Computed values

- WC-type ZrTe: PBEsol N(E) within ~0.4 eV of EF 0.258 states/eV per atom, polycrystalline shear modulus in the Voigt-Reuss-Hill approximation 62.71 GPa, Young's modulus (Voigt–Reuss–Hill average) 157.0 GPa, C11 144.2 GPa, C12 63.27 GPa, C13 89.35 GPa
- ZrTiSnS6 (P3m1), neutral H interstitial, 36-atom cell: r2SCAN+rVV10 (remark: doubtful: the moment doesn't fit the electron count, so bands are partly filled on this k-mesh) total spin moment per cell 0.571 Bohr magnetons, highest spin moment of any atom 0.099 Bohr magnetons
- BaSi2 (P4332): HSE06 calculated largest gap near EF 0.380 eV, calculated E_LUMO − E_HOMO 0.380 eV [lab value: BaSi2 (Pnma): band gap 1.24 eV (diffuse reflectance)]
- WIr2Rh (No. 38), neutral antisite rhodium on the tungsten sublattice (site 2 of 2), 32-atom cell, chemical potentials of the pure elements: HSE06 (remark: doubtful: it includes the strain energy of another functional's geometry) formation energy 2.0 eV